Calculated properties

Within r²SCAN, Y2CsBr7 (space group Cmmm) is found to have a cell volume per atom of 36 Å3/atom. InNiSc2 (space group P4/mmm) was studied in MACE-MPA-0 (machine-learned potential), where its cell volume per atom equals 19 Å3/atom. Experiment gives CaTiO3 (I4/mcm) a volume of 11.76 Å³/atom (298 K, diffraction). tetragonal CaTiO3 (space group I4/mcm) was studied in mBEEF, where its cell volume per atom equals 11 Å3/atom. Within r²SCAN, MgHfNi (space group P-62m) is found to have a cell volume per atom of 17 Å3/atom. HgBe3Se4 (space group P-43m) was studied in HSE06, where its cell volume per atom equals 20 Å3/atom. Within r²SCAN, Mg5Se4Te (space group I4/m) is found to have a cell volume per atom of 22 Å3/atom. RhCoAs2 (space group Pmn21) was studied in PET-OMat-S (machine-learned potential), where its cell volume per atom equals 15 Å3/atom. TaSrBa2O6 (space group C2/m) was studied in SevenNet-0 (machine-learned potential), where its cell volume per atom equals 17 Å3/atom. Within PBEsol, InPbCsBr4Cl2 (space group C2) is found to have a cell volume per atom of 39 Å3/atom. Within MACE-MPA-0 (machine-learned potential), In2Te (space group C2/m) (remark: doubtful) is found to have a cell volume per atom of 32 Å3/atom. Al2CuCo (space group Fm-3m) was studied in PBEsol, where its cell volume per atom equals 12 Å3/atom. Within HSE06, Al2InAsSb2 (space group Cm) is found to have a cell volume per atom of 29 Å3/atom. PbThI6 (space group P-31c) was studied in PBEsol, where its cell volume per atom equals 44 Å3/atom. Within r²SCAN, Cu8Au3 (space group C2/m) is found to have a cell volume per atom of 13 Å3/atom. In the lab, NbBiO4 (P-1) shows a volume of 13.55 Å³/atom (diffraction). NbBiO4 (space group I41/a) was studied in r²SCAN, where its cell volume per atom equals 13 Å3/atom. Within PET-OMat-S (machine-learned potential), Al4Pt9Pd3 (space group Amm2) is found to have a cell volume per atom of 15 Å3/atom. Within PBEsol, Co10WCr (space group Cm) (remark: doubtful: it relaxed to a cell whose proportions differ from the given one's by over 8%) is found to have a cell volume per atom of 11 Å3/atom. Within MACE-MPA-0 (machine-learned potential), Cr2VTa5 (space group I4/mmm) is found to have a cell volume per atom of 16 Å3/atom. AlIn2PSb2 (space group Pm) was studied in PBEsol, where its cell volume per atom equals 29 Å3/atom. Within PET-OMat-S (machine-learned potential), Cu4Lu3YC4 (space group I-42m) is found to have a cell volume per atom of 15 Å3/atom. Mn2Li3NaBr4Cl4 (space group Pm) was studied in HSE06, where its cell volume per atom equals 23 Å3/atom. Zr3Ti3GaBi2 (space group P-62m) was studied in r²SCAN, where its cell volume per atom equals 21 Å3/atom. Ni2MgP2 (space group I4/mmm) was studied in r²SCAN, where its cell volume per atom equals 13 Å3/atom. Within SevenNet-l3i5 (machine-learned potential), BiAc2Li4Rb2Sb3 (space group Cm) is found to have a cell volume per atom of 34 Å3/atom.